First-principles data

- iron hafnium silicide (Fe2HfSi2) [Pbcm], -1.5% biaxial strain in the (100) plane: MACE-MPA-0 (machine-learned potential) E(ε) − E(0) 7.251 meV/atom, mean in-plane stress σ∥ (positive = tensile) -6.285 GPa
- cubic scandium nitride: revPBE (remark: without LO-TO splitting) ω_max(Γ) 276 1/cm; vs experiment: ScN (Fm-3m): highest zone-centre phonon 340.7 cm⁻¹ (film, spectroscopic ellipsometry)
- hexagonal lithium peroxide [P63/mmc], +1.5% biaxial strain in the (0001) plane, other dimensions held: GW (G₀W₀@PBE) computed E_gap 5.33 eV; vs experiment: unstrained LiO (P63/mmc): optical gap 3.0 eV (powder, 295 K, UV/Vis diffuse reflectance)
- barium magnesium fluoride (Ba2MgF6) [P-3m1]: PBE formation energy -3.59 eV per atom